DFT results

At the PET-OMAD-S (machine-learned potential) level, Pt2ZrSi2 in I4/mmm, No. 139 (remark: without LO-TO splitting) shows a maximum zone-center phonon frequency (no LO-TO splitting) of 566 1/cm.
At the DFT (PBEsol) level, sphalerite (zinc monosulfide) ((001) biaxial strain, ε∥ = +3%, ε⊥ = 0) shows a hole effective mass (harmonic mean over directions) of 0.367 mₑ and a strain energy per atom of 14.80 meV atom⁻¹. In the lab, unstrained ZnS (zincblende, F-43m) shows a hole mass of 0.59 m_e (300 K).
According to DFT (PBEsol), dilithium oxide in Fm-3m, No. 225 (+2% isotropic strain within the (001) plane) (remark: without LO-TO splitting) has a maximum zone-center phonon frequency (no LO-TO splitting) of 539 1/cm. Measurements on unstrained Li2O (antifluorite, Fm-3m) find a highest zone-centre phonon of 520 cm⁻¹ (powder, Raman spectroscopy).
At the DFT (PBEsol) level, Cu2InGaO4 in R-3m (remark: doubtful) shows a hole effective mass (harmonic mean over directions) of 2.697 mₑ.
According to PET-OMat-S+D3(BJ) (machine-learned potential), Al2PSb in P-4m2, No. 115 has a volume per atom of 24.3 A^3/atom.
At the DFT (PBEsol) level, Ta2Be in I4/mcm shows a phonon resistivity ρph perpendicular to c at T = 300 K of 43.92 μΩ·cm, a ρc (phonon-limited, 300 K) of 26.70 μΩ·cm, an electron-phonon interaction constant lambda of 0.639 and an electronic MFP λe (T = 300 K) of 3.570 nm.
At the PET-OMAD-S (machine-learned potential) level, In2AlSbAs2 in I-4m2 shows a ΔHf of -0.20 eV/atom.
According to DFT (PBE), Cu in Fm-3m (-1.5% biaxial strain in the (001) plane) has a ρλ perpendicular to the c-axis of 6.750 10⁻¹⁶ Ω m², a ρλ figure of merit for c-axis transport of 6.634 10⁻¹⁶ Ω m², a strain energy per atom of 2.744 meV atom⁻¹ and an average of the two in-plane principal stresses (tension taken as positive) of -2.362 GPa.
According to DFT (PBEsol), TaW2 in I4/mmm (remark: without LO-TO splitting) has a maximum zone-center phonon frequency (no LO-TO splitting) of 211 1/cm.
At the HSE06@PBE level, rock-salt SrTe in Fm-3m (-0.8% biaxial strain in the (001) plane) shows a computed E_gap of 2.36 eV. Measurements on unstrained SrTe (Fm-3m) find a smallest direct gap of 3.6 eV (optical spectroscopy).
At the PET-OMat-S (machine-learned potential) level, AlMoN2 in P3m1, No. 156 shows a lowest zone-centre optic mode frequency (negative when imaginary) of 201.9 1/cm.
According to DFT (PBE), C54 niobium disilicide has a volume per atom of 14.8 A^3/atom. As measured, NbSi2 (P6222) has a volume of 14.60 Å³/atom (diffraction).
At the r2SCAN meta-GGA level, rocksalt lanthanum monosulphide shows a N(E) within ~0.2 eV of EF of 0.560 states/eV per atom, an average electron speed at the Fermi level of 7.147 10⁵ m/s, a Voigt–Reuss–Hill shear modulus of 42.46 GPa, a polycrystalline Young's modulus (Hill) of 109.1 GPa, an elastic stiffness constant C11 of 202.3 GPa and an elastic stiffness constant C12 of 25.74 GPa.
At the rSCAN level, half-Heusler ScNiSb in F-43m (+1% biaxial strain in the (111) plane) (remark: doubtful: the gap is so narrow that the bands may be inverted) shows a conduction-band effective mass of 0.82 mₑ.
At the PET-MAD-S 1.6 (machine-learned potential) level, B3 beryllium monosulfide shows an isotropic average of the lattice thermal conductivity tensor at 300 K of 161.6 W/m-K and an isotropic average of the lattice thermal conductivity tensor at 300 K in the absence of isotopic disorder of 175.3 W/m-K.
According to r2SCAN meta-GGA, KAs4O6Br in P6/mmm, No. 191 (using the KAs4O6Cl cell parameters) has a computed E_gap of 3.61 eV.
At the PET-OMAD-S (machine-learned potential) level, Hf2TiC2N in P-3m1 shows a ΔHf of -1.34 eV/atom.
At the r2SCAN meta-GGA level, rock-salt HfC in Fm-3m shows a volume per atom of 12.5 A^3/atom.
At the r2SCAN meta-GGA level, CuRuTa2 in I4/mmm, No. 139 (remark: without LO-TO splitting) shows a maximum zone-center phonon frequency (no LO-TO splitting) of 223 1/cm.
At the PBEsol on HSE06 bands + SOC level, MgCdS2 in R3m, No. 160 shows an orientation-averaged electron mobility at 300 K of 269.7 cm²/(V s), a mobility of electrons within the basal plane at T = 300 K of 274.2 cm²/(V s), an electron mobility parallel to c at 300 K of 260.7 cm²/(V s), a one-third of the trace of the hole mobility tensor at 300 K of 19.83 cm²/(V s), a basal-plane μp at 300 K of 26.75 cm²/(V s) and a 300 K hole mobility along the crystallographic c axis of 5.979 cm²/(V s).
According to PBE+D3(BJ), zincblende boron monophosphide in F-43m, No. 216 has a volume per atom of 11.4 A^3/atom. When it is measured, the volume is 11.77 Å³/atom (diffraction).
At the SevenNet-l3i5 (machine-learned potential) level, VTi2CN2 in I4mm, No. 107 shows a lowest zone-centre optic mode frequency (negative when imaginary) of 152.8 1/cm.
At the r2SCAN meta-GGA level, CrB-type nickel monoboride (-1.6% isotropic strain within the (100) plane) shows a computed E_gap of 0.00 eV. When unstrained NiB (Cmcm) is measured, the band gap is 0 eV (metallic, no gap).
At the DFT (PBE) level, face-centered cubic palladium (under 6 GPa) shows a computed E_gap of 0.00 eV. In the lab, Pd (Fm-3m) at ambient pressure shows a band gap of 0 eV (a metal, no gap).